MgHfIr4Zn2 (space group No. 123), 193Ir Mössbauer spectrum by r2SCAN -> isomeric shift of iridium referred to Ir metal -0.41 mm/s
inverse perovskite LiSrH3 by HSE06 -> calculated energy band gap 2.77 eV
Rh2Ga5 (space group C2/c) by r2SCAN -> average QTAIM atomic volume of Rh 18.7 Å³, average QTAIM atomic volume of Ga 14.7 Å³
CaNi4B (space group P6/mmm) by r2SCAN -> average volume per atom 12.2 Å³ per atom; vs lab value: volume = 12.68 Å³/atom (diffraction)
YMgIn (space group P63/mmc) by r2SCAN -> average QTAIM atomic volume of Y 19.3 Å³, average QTAIM atomic volume of Mg 8.8 Å³, average QTAIM atomic volume of In 47.3 Å³
Ta3W2Pd (space group P4/mmm) by r2SCAN -> R(450 nm) 53 %, R(550 nm) 62 %, R(633 nm) 64 %, R(650 nm) 64 %
Ca2Rh4GaSn3 (space group P-4m2) by r2SCAN -> resistivity–mean free path product along the worst axis 25.9 ×10⁻¹⁶ Ω m²
K4NiO4 (space group No. 137) by r²SCAN+U shifted to the HSE06 gap -> refractive index for 589 nm light polarised normal to the c axis 2.13, refractive index at 589 nm for light polarized along c 2.88
Ba2CdPuO6 (space group No. 14) by r²SCAN+U -> total magnetic moment per atom 0.00 Bohr magnetons per atom
ordered RbIn0.5Ga0.5Br3 (space group No. 225) by r²SCAN+rVV10 -> frequency of the uppermost Br NQR line 105 MHz
CrTi4Te8 (space group C2/m) by r²SCAN+rVV10 -> Cr-site Vzz 0.66 ×10²¹ V/m², quadrupole asymmetry parameter for chromium 0.14, Cr quadrupolar coupling magnitude 2.40 MHz, frequency of the uppermost Cr NQR line 1.20 MHz
CeW2Si2C (space group No. 123) by r2SCAN -> unscreened Drude plasma energy 2.76 eV, smallest eigenvalue of the unscreened plasma frequency tensor 2.62 eV, lowest-energy plasmon 17.65 eV, absorptance averaged over the solar spectrum in the opaque limit 46 %, visible transmittance T_vis at a film thickness of 10 nm 22 %, spectral width of the indefinite-permittivity range 0.00 eV
NiGe4 (space group No. 139) by r2SCAN -> resistivity–mean free path product along the worst axis 10.1 ×10⁻¹⁶ Ω m²
CaFe3Si2 (space group No. 194) by r2SCAN -> orbital-resolved DOS at EF for Ca 3d (eV⁻¹ per Ca atom) 0.29, orbital-resolved DOS at EF for Fe 3d (eV⁻¹ per Fe atom) 0.59, orbital-resolved DOS at EF for Si 3p (eV⁻¹ per Si atom) 0.22
PuCCl (space group No. 12) by r²SCAN+rVV10 -> orbital-resolved DOS at EF for Pu 6d (eV⁻¹ per Pu atom) 0.034, orbital-resolved DOS at EF for Pu 5f (eV⁻¹ per Pu atom) 0.46, orbital-resolved DOS at EF for C 2p (eV⁻¹ per C atom) 0.026, orbital-resolved DOS at EF for Cl 3p (eV⁻¹ per Cl atom) 0.011
CeYCu2O2Te2 (space group No. 99) by r2SCAN -> total magnetic moment per atom 0.00 Bohr magnetons per atom